Formula	Space group	experimental value	Method	Remark	Result
HgCr2S4	Fd-3m	-	HSEsol	-	mean atomic volume 18.8 Å³/atom
hausmannite (manganomanganic oxide)	-	saturation moment per atom = 0.264 μB (body-centred tetragonal, 0 K)	DFT-PBEsol	in its own antiferromagnetic order	net magnetic moment μ 0.00 μ_B/atom
Magnéli phase V5O9	P-1	-	HSE06+D3	-	net magnetic moment μ 0.50 μ_B/atom
hemimorphite (Zn$_4$Si$_2$O$_7$(OH)$_2$·H$_2$O)	-	a = 8.366, b = 10.714, c = 5.113 Å (70 K, diffraction, on the paper's own axes)	DFT-PBE	-	cell length a 8.538 angstrom; cell length b 10.846 angstrom; lattice parameter c 5.166 angstrom